## α-mercuric iodide [P4$_{2}$/nmc], nanosheet, 1 monolayer
DFT-LDA results
E$_{vac}$ − E$_{CBM}$: 4.03 eV

## MgZnO$_{2}$(11$\bar{2}$0) surface [R$\bar{3}$m], 9.0-Å-thick slab
HSE06@PBE results
ionisation energy: 6.21 eV

## cesium magnesium chloride, (11$\bar{2}$0)-cut slab, thickness t ≈ 7 Å (ordered-cell indices), I substitution at the outermost Cl sites
DFT (PBE) results
E$_{vac}$ − E$_{CBM}$: 2.51 eV

## palladosilicide (palladium silicide)
AM05 results
calculated bandgap: 0.00 eV
experiment: band gap = 0 eV (a metal, no gap)

## CdZn$_{4}$SSe$_{4}$(100) surface [Imm2], 8.0-Å-thick slab
RPBE results
calculated lowest direct bandgap: 2.053 eV

## Hf$_{4}$Se$_{3}$S$_{5}$ [Cm], nanosheet, 1 monolayer
r2SCAN+rVV10 results
remark: doubtful: it includes the strain energy of another functional's geometry
formation energy: -1.68 eV per atom

## silicon [Ia$\bar{3}$]
GFN1-xTB (tight binding) results
volume: 20.2 Å3/atom
experiment: volume = 18.26 Å³/atom (diffraction)

## silicon carbide [Amm2], neutral Si-site vacancy (VSi) (next to 3 C), (001) biaxial strain ε = +3% (indexed on the ordered structure), 32-atom cell, Si-rich limit
PET-OMAD-S (machine-learned potential) results
defect formation energy: 4.68 eV